First-principles data

As measured, C24H18N6 (P-1) at ambient pressure has a volume of 10.20 Å³/atom (298 K, diffraction). C24H18N6 in P-1 (at 0.5 GPa) was studied in HSE06+D3, where its atomic volume equals 10 Å³/atom.
Within DFT-r2SCAN, monoclinic ordered Rb1.5K0.5ZnPb in Pm (-0.75% biaxial strain in the (001) plane) is found to have an atomic volume of 39 Å³/atom.